- γ-InSe [R3m]: HSE06+D3(BJ) (remark: doubtful: it includes the strain energy of another functional's geometry) formation energy -0.59 eV per atom; vs expt.: formation enthalpy = -118 kJ/mol (at 298 K)
- CsMnVCl$_6$ [P312]: r²SCAN (remark: doubtful: it includes the strain energy of another functional's geometry) formation energy -1.76 eV per atom
- C$_{22}$Br$_{14}$ [C2/m]: r2SCAN+rVV10 formation energy 0.18 eV per atom
- Mg$_3$CdO$_4$ [R$\bar{3}$m]: r²SCAN formation energy -2.55 eV per atom
- CuSi [Immm]: PBEsol+D3(BJ) formation energy -0.01 eV per atom
- Cu4CoSn2S7 [C2]: WC (remark: not the ground state; doubtful: it includes the strain energy of another functional's geometry) formation energy -0.30 eV per atom
- In$_3$AlO [Pm$\bar{3}$m]: HSE (remark: doubtful: it includes the strain energy of another functional's geometry) formation energy -0.04 eV per atom
- Ti$_5$Fe$_4$Rh [P4/mmm]: TM formation energy -0.47 eV per atom